crystal; space group; system; method; remark; E_vac − EF [eV]; measured
CoSi2; -; (153) surface, fluorite structure, unreconstructed, terrace ending in a whole Si-Co-Si layer, vicinal to (111), second lowest-energy edge termination in PBEsol at midway chemical potentials, whose least coordinated atom is Si with 5 neighbours, stoichiometric; GGA-PBEsol; not checked against measurements; 4.98; -
PdAl; P2_13, No. 198; (110) surface, outer planes as cut: Al/Al/AlPd/Pd at depths of 0.0/0.4/1.1/1.8 Å; r2SCAN+rVV10//rev-vdW-DF2; not checked against measurements; 4.24; -
IrAl; Pm-3m, No. 221; (111) surface, outer planes as cut: Al/Ir/Al/Ir at depths of 0.0/0.9/1.7/2.6 Å; rev-vdW-DF2; not checked against measurements; 4.76; -
Rh2Si; Pnma, No. 62; (101) surface, outer planes as cut: Rh/Rh/Rh/Si at depths of 0.0/0.2/0.4/0.7 Å, number 1 by rising energy of 2 such terminations, which differ deeper down, axes: 5.5 × 3.9 × 7.4 Å; RPBE//rev-vdW-DF2; not checked against measurements; 4.40; -
1 ML pseudomorphic Cu/W(110); -; -; GGA-PBEsol; the added element's arrangement is assumed; 4.53; -
RhSi; Pnma, No. 62; (001) surface, outer planes as cut: Si/Rh/Rh/Si at depths of 0.0/0.9/1.5/2.5 Å, axes: 5.6 × 3.1 × 6.4 Å; rev-vdW-DF2; not checked against measurements; 4.90; -
2 ML of pseudomorphic Re on Ru(0001); -; -; RPBE; the added element's arrangement is assumed; 4.96; -
Ni2Si; Pnma, No. 62; (101) surface, outer planes as cut: Si/Ni/Ni/Ni at depths of 0.0/0.3/0.6/0.7 Å, axes: 5.0 × 3.7 × 7.0 Å; rev-vdW-DF2; not checked against measurements; 5.11; Ni2Si (Pnma): work function = 4.94 eV
NbSi2; P6_422, No. 181; (10-10) surface, outer planes as cut: Si/Nb2/Si/Si2 at depths of 0.0/0.8/1.5/2.2 Å; r2SCAN+rVV10//rev-vdW-DF2; not checked against measurements; 4.32; NbSi2 (P6222): work function = 4.19 eV (298 K)
(0001) surface of cobalt covered by one quarter of a monolayer of carbon; -; -; r2SCAN+rVV10; the added element's arrangement is assumed; 5.59; -
Pt2Si; I4/mmm, No. 139; (103) surface, outer planes as cut: Si/Pt/Pt/Si at depths of 0.0/0.4/1.3/1.8 Å, axes: 4.0 × 4.0 × 6.0 Å; r2SCAN+rVV10//rev-vdW-DF2; not checked against measurements; 4.95; Pt2Si (I4/mmm): work function = 5.17 eV (photoemission in ultrahigh vacuum)
CoSi; P2_13, No. 198; (210) surface, outer planes as cut: Co/Si/Si/Co at depths of 0.0/0.1/0.2/0.3 Å; r2SCAN+rVV10//rev-vdW-DF2; not checked against measurements; 4.68; CoSi (P213): work function = 4.87 eV (polycrystal)
TaSi2; P6422; (10-12) surface, outer planes as cut: Si/TaSi/Ta/TaSi at depths of 0.0/0.4/0.8/1.3 Å; r2SCAN+rVV10//rev-vdW-DF2; not checked against measurements; 4.46; TaSi2 (P6222): work function = 4.71 eV (298 K)
WSi2; I4/mmm, No. 139; (112) surface, outer planes as cut: W/Si/Si/W at depths of 0.0/0.7/1.3/2.0 Å, axes: 3.2 × 3.2 × 7.9 Å; optB88-vdW//rev-vdW-DF2; not checked against measurements; 4.14; WSi2 (I4/mmm): work function = 4.62 eV
VSi2; P6_222, No. 180; (10-10) surface, outer planes as cut: V2/Si/Si2/V at depths of 0.0/0.7/1.3/2.0 Å; r2SCAN+rVV10//rev-vdW-DF2; not checked against measurements; 3.89; VSi2 (P6222): work function = 3.2 eV (298 K)
TiSi; Pnma, No. 62; (001) surface, outer planes as cut: Ti/Si/Si/Ti at depths of 0.0/0.1/1.1/1.2 Å, axes: 6.5 × 3.6 × 5.0 Å; RPBE//rev-vdW-DF2; not checked against measurements; 3.88; -
NiSi2; Fm-3m, No. 225; (221) surface, outer planes as cut: Ni/Si2/Ni/Si2 at depths of 0.0/0.5/0.9/1.4 Å; r2SCAN+rVV10//rev-vdW-DF2; not checked against measurements; 4.81; NiSi2 (Fm-3m): work function = 5.03 eV
IrSi; Pnma, No. 62; (201) surface, outer planes as cut: IrSi/Ir/Si/Si at depths of 0.0/0.2/0.6/0.9 Å, axes: 5.6 × 3.3 × 6.3 Å; optB88-vdW//rev-vdW-DF2; not checked against measurements; 4.94; IrSi (Pnma): work function = 5.08 eV (photoemission in UHV)
Au(111) under 1.5% of biaxial tension; -; -; RPBE; -; 4.91; -
NiAl; Pm-3m, No. 221; (5 4 -1)-oriented surface, unreconstructed, vicinal to (110); RPBE on rescaled PBEsol geometries; not checked against measurements; 4.51; -
Mo; Im-3m; (321) surface; optB88-vdW//rev-vdW-DF2; not checked against measurements; 4.47; work function = 4.14 eV ((321) face, relative to emitter average, field emission)
Al3Ta; I4/mmm, No. 139; (102) surface, axes: 3.8 × 3.8 × 8.6 Å; r2SCAN+rVV10//rev-vdW-DF2; not checked against measurements; 4.28; Al3Ta (phase not stated): work function = 3 eV (1500 K, approximate)
PtAl2; Fm-3m; (331) surface, outer planes as cut: Al/Pt/Al/Al at depths of 0.0/0.3/0.7/1.4 Å; optB88-vdW//rev-vdW-DF2; not checked against measurements; 4.59; -
Ir; Fm-3m; (243) surface, unreconstructed, vicinal to (111); RPBE on rescaled PBEsol geometries; not checked against measurements; 5.03; Ir (fcc (A1), Fm-3m): work function = 5.4 eV
ScSi; Cmcm, No. 63; (010) surface, outer planes as cut: Si/Sc/Sc/Si at depths of 0.0/0.6/2.8/3.3 Å, axes: 4.0 × 9.9 × 3.7 Å; optB88-vdW//rev-vdW-DF2; not checked against measurements; 4.95; -
TiN; Fm-3m, No. 225; (553) surface, unreconstructed, vicinal to N-ended (111), second lowest-energy edge termination in PBEsol at midway chemical potentials, whose least coordinated atom is N with 2 neighbours, with 0.33 more N atoms per period than the crystal and its terraces would have; r2SCAN+rVV10 on rescaled PBEsol geometries; "not checked against measurements; run without spin, though a magnetic state lies lower"; 7.36; TiN (Fm-3m): work function = 3.75 eV
HfSi; Pnma, No. 62; (210) surface, outer planes as cut: Si2/Hf2/Hf2/Si2 at depths of 0.0/0.2/0.7/0.8 Å, axes: 6.9 × 3.8 × 5.2 Å; optB88-vdW//rev-vdW-DF2; not checked against measurements; 4.37; -
Bi; R-3m, No. 166; (0001) surface, A7 structure, 16.6 Å slab, relaxed in the 1×1 cell, cut between atomic planes 2.53 Å apart; r²SCAN; -; 4.04; Bi (rhombohedral, R-3m): work function = 4.4 eV (photoelectric)
Cu(100) with Mo in a quarter of its top layer; -; -; GGA-PBEsol; the added element's arrangement is assumed; 4.53; -
TiSi2; Fddd, No. 70; (113) surface, outer planes as cut: Si/Ti/Ti/Si at depths of 0.0/0.2/0.8/1.0 Å, axes: 4.8 × 8.3 × 8.5 Å; rev-vdW-DF2; "not checked against measurements; the surface reconstructs far from this termination"; 4.29; TiSi2 (Fddd): work function = 3.95 eV
Ag; Fm-3m; (110) surface, unreconstructed; RPBE on rescaled PBEsol geometries; not checked against measurements; 3.95; work function = 4.5 eV (single crystal, (110) face)
bare Ta(110); -; -; PBEsol on r2SCAN+rVV10 geometries; -; 4.88; -